Simulation summary

compound & space group & case & experimental value & functional & remark & result \\
\hline
CuAuAl2Se4 & I-4 & at 2 GPa & - & optB88-vdW+U & - & computed smallest valence-to-conduction band gap at the same k-point 1.034 eV \\
magnesium orthostannate & C2/m & under uniaxial strain of -0.75% in the [100] direction & - & RS-DDH & - & computed energy band gap 5.20 eV \\
H$_{6}$VO$_{3}$F$_{3}$ & R3m & - & - & DFT-r2SCAN & - & max. atomic spin moment m$_{s}$ 1.864 Bohr magnetons; median photon energy of the optical transitions 12.90 eV \\
TePCl & P3m1 & fixed TeAsCl cell & - & HSE06+D3 & - & incompressibility 16 GPa \\
FeIrNi$_{6}$ & P4/mmm & - & - & DFT-PBEsol & - & second-order elastic constant C$_{11}$ 408.9 GPa; second-order elastic constant C$_{12}$ 117.3 GPa; second-order elastic constant C$_{13}$ 190.2 GPa; second-order elastic constant C$_{33}$ 301.4 GPa; second-order elastic constant C$_{44}$ 140.1 GPa; polycrystalline Poisson's ratio ν (Hill average) 0.313 \\
simple cubic arsenic & - & - & As (R-3m): volume 21.33 Å³/atom (78 K, diffraction) & r2SCAN+D3(BJ) & - & volume per atom 19.7 Å^3/atom \\
Cu$_{2}$MnGeS$_{4}$ & I-42m & - & Cu2MnGeS4 (Pmn21): ordered moment 4.3 μB (for Mn, neutron diffraction) & DFT (LDA) & - & mean density of states in a window of roughly ±0.2 eV centred on E$_{F}$ 0.104 states/eV per atom; DOS spin polarization near E$_{F}$ 7.26 %; max. atomic spin moment m$_{s}$ 4.111 Bohr magnetons \\
TiAg$_{5}$ & P4/mmm & - & - & PBEsol+SOC & - & magnetic moment 0.17 Bohr magnetons per atom \\
BaTiP$_{2}$ & R-3m & - & - & SCAN+rVV10 & - & volume per atom 22.5 Å^3/atom \\
C$_{3}$H$_{12}$GaN & R3m & under an applied pressure of 8 GPa & C3H12GaN (R3m) at ambient pressure: volume 9.78 Å³/atom (150 K, diffraction) & HSE06+D3 & - & volume per atom 6.8 Å^3/atom \\
K$_{2}$IrBr$_{5}$ & P4/mmm & - & - & DFT-r2SCAN & - & volume per atom 33.4 Å^3/atom \\
Pt$_{7}$Ni & Fm-3m & moments aligned ferromagnetically & - & DFT-PBEsol & - & a-axis lattice constant 7.753 Å; calculated density 20.30 g/cm^3; average nearest-neighbor distance 2.741 Å \\
In$_{6}$PAs$_{5}$ & R3 & - & - & SCAN & doubtful: the gap is so narrow that the bands may be crossed or inverted & computed smallest valence-to-conduction band gap at the same k-point 0.102 eV \\
CuSnSb & I4mm & - & - & HSE06+D3(BJ) & doubtful: it includes the strain energy of another functional's geometry & ΔE$_{f}$ 0.13 eV atom⁻¹ \\
PdNi$_{5}$B$_{2}$ & Immm & - & - & DFT-r2SCAN & - & incompressibility 217 GPa \\
lithium iodate & P6$_{3}$ & uniaxially strained by +2% along [0001], zero transverse strain & - & HSE06@PBE & - & computed smallest valence-to-conduction band gap at the same k-point 4.965 eV \\
Al$_{5}$N$_{3}$O$_{3}$ & Pmm2 & - & - & DFT-PBEsol & - & lowest zone-centre optic mode frequency (negative when imaginary) 110.0 1/cm \\
Sc$_{3}$CoIn & P6$_{3}$/mmc & under uniaxial strain of -2.4% in the [1-100] direction & - & DFT-HSE06 & - & computed energy band gap 0.00 eV \\
Cs2TlGaCl6 & P4/mmm & - & - & PET-OMAD-S (machine-learned potential) & - & incompressibility 26 GPa \\
ZrNbV4 & Cm & - & - & DFT-PBEsol & - & computed energy band gap 0.00 eV \\
Gd6UO12 & R-3 & - & - & HISS & doubtful & direction-averaged hole mass m$_{h}$ (harmonic mean) 1.943 m0 \\
Cd$_{2}$SbCl & R3m & - & - & DFT-PBEsol & - & Hill-averaged shear modulus G$_{H}$ 3.51 GPa; VRH-averaged elastic modulus E 10.11 GPa; second-order elastic constant C$_{11}$ 47.00 GPa; second-order elastic constant C$_{12}$ 43.61 GPa; second-order elastic constant C$_{13}$ 16.55 GPa; second-order elastic constant C$_{33}$ 30.64 GPa \\
β-indium(II) selenide & - & +2% biaxial strain parallel to (0001) & - & SevenNet-l3i5+D3(BJ) (machine-learned potential) & - & volume per atom 30.7 Å^3/atom \\
NbV$_{5}$C$_{4}$ & P4/m & - & - & DFT-r2SCAN & - & mean density of states in a window of roughly ±0.2 eV centred on E$_{F}$ 0.500 states/eV per atom \\